First-principles data

We ran HSE06 hybrid DFT on Mn substituting for Mg in chalcopyrite MgSiAs2 in I-42d (1 in 10) and found that its calculated maximum gap around the Fermi energy is 1.690 eV, its calculated E$_{LUMO}$ − E$_{HOMO}$ is 1.690 eV, its net spin magnetic moment per cell is 5 μB and its largest local magnetic moment (spin contribution) is 4.515 μB. As measured, undoped MgSiAs2 (I-42d) has a band gap of 1.83 eV.

When a substitutional aluminum impurity at the gallium site (Al$_{Ga}$) (site 2 of 3) in InGa$_2$As$_3$ in Pmm2, No. 25 (substitution level 1/8) is calculated with HSE03, the calculated maximum gap around the Fermi energy is 0.788 eV and the calculated E$_{LUMO}$ − E$_{HOMO}$ is 0.788 eV.

We ran r2SCAN0 on Ba substituting for K in K3Ir2O6 in R-3 (1 in 12) and found that its calculated maximum gap around the Fermi energy is 1.914 eV, its calculated E$_{LUMO}$ − E$_{HOMO}$ is 1.914 eV, its net spin magnetic moment per cell is 1 μB and its largest local magnetic moment (spin contribution) is 0.900 μB.

We ran HISS on a substitutional Ti impurity at the Zn site in kesterite Cu2ZnGeS4 (1 in 4) (remark: doubtful) and found that its calculated maximum gap around the Fermi energy is 1.634 eV. Experiment gives undoped Cu2ZnGeS4 (I-4) a band gap of 2.11 eV (10 K, optical transmission).

We ran HSE06 hybrid DFT on a neutral H interstitial in Sb4O5Br2 in P21/c (44-atom cell) and found that its calculated maximum gap around the Fermi energy is 2.922 eV and its calculated E$_{LUMO}$ − E$_{HOMO}$ is 0.000 eV. Measurements on undoped Sb4O5Br2 (P21/c) find a band gap of 3.4 eV (powder, UV-vis absorption edge).

We ran HSE06 hybrid DFT on a neutral antimony vacancy defect (v$_{Sb}$) (site 2 of 4) in In$_5$GaAs$_2$Sb$_4$ in P1, No. 1 (calculated in a cell of 36 atoms) and found that its calculated maximum gap around the Fermi energy is 0.530 eV and its calculated E$_{LUMO}$ − E$_{HOMO}$ is 0.000 eV.

When a neutral oxygen vacancy defect (v$_{O}$) (site 1 of 3) in BaGeAs$_2$O$_8$ in C2/m, No. 12 (calculated in a cell of 36 atoms) is calculated with evGW@r2SCAN, the calculated maximum gap around the Fermi energy is 5.749 eV and the calculated E$_{LUMO}$ − E$_{HOMO}$ is 5.749 eV.

When S substituting for Cl in LiH2OCl in Pmma (1 in 8) is calculated with HSE06 hybrid DFT, the calculated maximum gap around the Fermi energy is 3.539 eV, the calculated E$_{LUMO}$ − E$_{HOMO}$ is 2.140 eV, the net spin magnetic moment per cell is 1 μB and the largest local magnetic moment (spin contribution) is 0.549 μB.

We ran HSE06 hybrid DFT on B substituting for C in LiCoC4O4 in P-43m (12.5% B) and found that its calculated maximum gap around the Fermi energy is 2.354 eV, its calculated E$_{LUMO}$ − E$_{HOMO}$ is 2.265 eV, its net spin magnetic moment per cell is 1 μB and its largest local magnetic moment (spin contribution) is 0.585 μB.

When Ca$_4$Ta$_4$SO$_{13}$ in Pmma, No. 51 (pair in the far arrangement) is calculated with DFT (PBEsol), the calculated maximum gap around the Fermi energy is 1.203 eV and the calculated E$_{LUMO}$ − E$_{HOMO}$ is 1.203 eV.

We ran r2SCAN meta-GGA on Mg$_2$Pb$_4$Se$_5$I in P3m1, No. 156 (pair in the far arrangement) and found that its calculated maximum gap around the Fermi energy is 0.764 eV and its calculated E$_{LUMO}$ − E$_{HOMO}$ is 0.764 eV.

When Co substituting for Al in chalcopyrite AgAlSe2 in I-42d (1 in 8) is calculated with r2SCANh, the calculated maximum gap around the Fermi energy is 1.111 eV, the calculated E$_{LUMO}$ − E$_{HOMO}$ is 0.342 eV, the net spin magnetic moment per cell is 4 μB and the largest local magnetic moment (spin contribution) is 2.626 μB. Experiment gives undoped AgAlSe2 (I-42d) a band gap of 2.5 eV.

We ran HSEsol on a neutral selenium vacancy defect (v$_{Se}$) in Sb$_2$S$_2$Se in C2/m, No. 12 (calculated in a cell of 30 atoms) and found that its calculated maximum gap around the Fermi energy is 1.011 eV and its calculated E$_{LUMO}$ − E$_{HOMO}$ is 1.011 eV. Experimentally, Sb2S2Se (alloy, Pnma) has a band gap of 1.42 eV (film, optical transmission).

We ran r2SCAN meta-GGA on NbGa$_5$Se$_9$ in P1, No. 1 (dopants close together) and found that its calculated maximum gap around the Fermi energy is 0.767 eV and its calculated E$_{LUMO}$ − E$_{HOMO}$ is 0.767 eV.

We ran GW (G0W0@HSE06) on the neutral tin self-interstitial (Sn$_{i}$) in ZnSnSi$_2$O$_7$ in C2/c, No. 15 (calculated in a cell of 44 atoms) and found that its calculated maximum gap around the Fermi energy is 3.888 eV and its calculated E$_{LUMO}$ − E$_{HOMO}$ is 3.888 eV.

When a substitutional silicon impurity at the nitrogen site (Si$_{N}$) (next to 3 Mg and 2 Ta) in Mg$_2$TaN$_3$ in C2/c, No. 15 (substitution level 1/24) is calculated with BLYP, the calculated maximum gap around the Fermi energy is 0.535 eV and the calculated E$_{LUMO}$ − E$_{HOMO}$ is 0.081 eV.